* RhIr₄ in I4/m: r2SCAN bulk elastic modulus 361 GPa
* Ni₇Si in Fm3̄m: PBEsol E_form -0.24 eV per atom
* Zr₃Bi(010) in Cmcm: r2SCAN surface energy per unit area 1.00 J/m2
* chalcopyrite BeSnAs2 in I-42d: r2SCAN+rVV10 ρ_calc 5.24 g/cm³, decomposition energy ΔE_d (compound minus competing phases) -77 meV atom⁻¹, cohesive energy E_c 3.62 eV per atom
* Na₃SnGe₂P₃(010) in Cm: r2SCAN surface energy per unit area 0.70 J/m2
* BiAs₃O₆ in P2₁: HSE06 total magnetic moment per atom 0.00 Bohr magnetons per atom
* CuZn₇Ta₁₆O₄₈ in C2/m: r2SCANh V/N 11.4 Å3/atom
* low-temperature tetragonal La₂NiO₄: r2SCAN+U shear modulus of elasticity 54 GPa, Young's modulus of elasticity 143 GPa
* Cs₂Cu₆S₅ in I4/mmm: r2SCAN total magnetic moment per atom 0.00 Bohr magnetons per atom
* Ti₂BP in P6₃/mmc: r2SCAN total magnetic moment per atom 0.00 Bohr magnetons per atom
* CsCu₂VSe₄(010) in Ama2: r2SCAN VBM depth below vacuum 3.97 eV
* V₁₉S₃₆ in P1: r2SCAN E_form -1.06 eV per atom
* K2NiO2 in I4/mmm: r2SCAN+U maximum magnetic moment on an individual atom 1.36 Bohr magnetons, J_s 0.00 T, energy by which FM order is favored over the best competing order -6 meV per magnetic atom
* Ta₇Nb₁₂N₂₀(0001) in P6̄m2: PBEsol electron work function 6.46 eV
* MnGeO₃ (manganese metagermanate) in I4₁/a: HSE06 V/N 11.1 Å3/atom [measured: MnGeO3 (Pbca): volume 12.20 Å³/atom (diffraction)]
* InTe₃(102) in P4/nmm: r2SCAN+rVV10 surface energy per unit area 0.26 J/m2
* Lu₂BiO₂ in I4/mmm: r2SCAN+rVV10, for its lowest face surface energy 1.07 J/m2, work function 3.78 eV
* Zr₆Sn₁₆TaMoO₄₈ in P3̄1m: r2SCAN (remark: the magnetic order is undecided) total magnetic moment per atom 0.04 Bohr magnetons per atom
* Bi₂Ti₄O₁₁ (bismuth tetratitanate) in C2/c: r2SCAN+rVV10 total magnetic moment per atom 0.00 Bohr magnetons per atom
* cubic perovskite SrNbO₃ in Pm3̄m: r2SCAN+rVV10 shear modulus of elasticity 92 GPa, Young's modulus of elasticity 238 GPa
* WC-type zirconium monotelluride(213̄1), slab: large: r2SCAN energy of hydrogen adsorption with the regularized-restored SCAN (r²SCAN) functional -0.95 eV, energy of nitrogen adsorption with the regularized-restored SCAN (r²SCAN) functional -2.40 eV, difference in adsorption energies (H minus N) at the r²SCAN level 1.45 eV
* scheelite-type yttrium orthovanadate: PBEsol bulk elastic modulus 154 GPa [measured: bulk modulus 138 GPa (powder, high-pressure XRD)]
* AgGa₁₁O₁₂F₁₂ in C2: r2SCAN total magnetic moment per atom 0.00 Bohr magnetons per atom
* ZrMnAl(001) in Imma: r2SCAN surface energy per unit area 2.03 J/m2
* Ti₃TaC₃Sb₂ in P2₁/m: r2SCAN shear modulus of elasticity 44 GPa, Young's modulus of elasticity 109 GPa
* NiCuSb₂(101̄0) in P3̄m1, no spin: r2SCAN electron work function 4.59 eV
* trirutile-type nickel tantalate(100): r2SCAN+U surface energy per unit area 1.34 J/m2
* LiAlAs₄ in F222: r2SCAN+rVV10 E_form -0.35 eV per atom
* Co2AlGe2 in P-3m1, (0001) surface, slab: large: the study of adsorption in BEEF-vdW (on RPBE's structures) Bayesian error estimate for the COOH adsorption energy (BEEF-vdW) 0.25 eV, Bayesian error estimate for the HCOO adsorption energy (BEEF-vdW) 0.24 eV, BEEF-vdW ensemble uncertainty in the adsorption energy difference between COOH and HCOO 0.19 eV
* Li2PbTeO6 in P312: HSE06 calculated minimum direct band gap 2.11 eV, calculated energy gap including spin-orbit interaction 1.98 eV
* CuMgHgAlTe₄ in I4̄: r2SCAN ρ_calc 5.57 g/cm³, decomposition energy ΔE_d (compound minus competing phases) 10 meV atom⁻¹, cohesive energy E_c 2.86 eV per atom
* Cs₃Sc₂AlF₁₂ in P1̄: r2SCAN ρ_calc 4.03 g/cm³, decomposition energy ΔE_d (compound minus competing phases) 0 meV atom⁻¹, cohesive energy E_c 5.15 eV per atom